| Compound | Space group | System | expt. | Functional | Remark | ω_max(Γ) [1/cm] |
|---|---|---|---|---|---|---|
| wurtzite MgSe | - | +1.2% biaxial strain in the (10-10) plane | - | DFT-r2SCAN | without LO-TO splitting | 297 |
| rhombohedral AlBN2 | R3m | at 1.5 GPa | - | DFT-r2SCAN | without LO-TO splitting | 1030 |
| rock-salt InSe | Fm-3m | +1.5% biaxial strain in the (001) plane | unstrained InSe (gamma (layered), R3m): highest zone-centre phonon = 227 cm⁻¹ (Raman) | optB88-vdW | doubtful: the k-mesh, or the interpolation on it, may be too coarse; without LO-TO splitting | 113 |
| rhombohedral BiCa2Br | R-3m | -1% uniaxial strain along [0001] | - | DFT-r2SCAN | without LO-TO splitting | 200 |
| ScAsO4 | P21/c | - | - | DFT-PBEsol | without LO-TO splitting | 768 |
| orthorhombic AuP | Imma | - | - | DFT-PBEsol | without LO-TO splitting | 504 |
| tetragonal GaW2P | P4mm | - | - | HSEsol | without LO-TO splitting | 327 |
| spinel In2CdO4 | - | +2.4% biaxial strain in the (111) plane | - | DFT-HSE06 | without LO-TO splitting | 588 |
| rhombohedral CO2 | R-3m | at 3 GPa | CO2 (alpha-CO2 (cubic), Pa-3): highest zone-centre phonon = 2344 cm⁻¹ (film, 65 K, infrared transmission spectroscopy) | PBEsol+D3(BJ) | without LO-TO splitting | 2312 |
| cubic PbCoNb | F-43m | on the lattice of NbIrPb | - | PET-OMat-S (machine-learned potential) | without LO-TO splitting | 177 |
| orthorhombic BiMgCa2As | Cmc21 | - | - | DFT-PBEsol | without LO-TO splitting | 278 |
| monoclinic Cd2Pt4Y3Ca | C2 | - | - | DFT-PBEsol | without LO-TO splitting | 226 |
| argyrodite Li6PO5Br | - | on the lattice of Li6PO5Cl | - | DFT-r2SCAN | without LO-TO splitting | 1041 |
| orthorhombic Ga2O3 | Pbcn | -2% uniaxial strain along [001] | unstrained Ga2O3 (β, C2/m): highest zone-centre phonon = 766.7 cm⁻¹ (298 K, Ag(10), highest Raman-active mode) | DFT-r2SCAN | without LO-TO splitting | 763 |
| CaSiTeO6 | P-6c2 | +4.5% uniaxial strain along [0001] | - | DFT-PBEsol | without LO-TO splitting | 796 |
| rhombohedral RuNaF6 | R-3 | +1% biaxial strain in the (0001) plane, other dimensions held | - | PET-OMat-S (machine-learned potential) | doubtful: it relaxed to a cell whose proportions differ from the given one's by over 8%; without LO-TO splitting | 633 |
| KAuO2 | Cmcm | - | - | DFT-r2SCAN | without LO-TO splitting | 608 |
| GaSb-I | - | - | highest zone-centre phonon = 225.6 cm⁻¹ (zinc blende, Raman scattering) | N12 | without LO-TO splitting | 217 |
| PbZnS2 | Pmn21 | at 1 GPa | - | r2SCAN+rVV10 | without LO-TO splitting | 352 |
| cubic PbSe2 | Pa-3 | - | - | DFT (LDA) | without LO-TO splitting | 262 |
| tetragonal SnAlAgS4 | I-4 | on the lattice of AgAlSnSe4 | - | DFT-r2SCAN | without LO-TO splitting | 402 |
| Sn3SiO8 | P-4m2 | at 2.5 GPa | - | PET-MAD-S 1.6+D3(BJ) (machine-learned potential) | without LO-TO splitting | 865 |
| tetragonal Ni3Fe2Mn | P4/mmm | - | - | DFT-r2SCAN | without LO-TO splitting | 266 |
| rhombohedral In4NiPd2 | R-3m | on the lattice of Pd2NiSn4 | - | DFT-PBEsol | without LO-TO splitting | 220 |
| orthorhombic AuSr2 | Cmce | on the lattice of Ba2Au | - | DFT-r2SCAN | without LO-TO splitting | 97 |
| trigonal Cd5MgS2Te4 | P3m1 | at 3 GPa | - | DFT-HSE06 | without LO-TO splitting | 389 |
| Mg4LaY | F-43m | -4.5% biaxial strain in the (110) plane | - | PET-MAD-S 1.6 (machine-learned potential) | without LO-TO splitting | 353 |
| tetragonal InSc2YN4 | P4/mmm | +2% biaxial strain in the (001) plane, other dimensions held | - | DFT-PBEsol | without LO-TO splitting | 517 |
| Mg3GeN | Pm-3m | - | - | DFT-HSE06 | without LO-TO splitting | 520 |
| β-MnB | - | +2% biaxial strain in the (100) plane, other dimensions held | - | DFT-r2SCAN | without LO-TO splitting | 722 |
| Y2BiO2 | I4/mmm | - | - | DFT-HSE06 | without LO-TO splitting | 540 |
| trigonal Pb2NH | P-3m1 | - | - | HISS+SOC | without LO-TO splitting | 526 |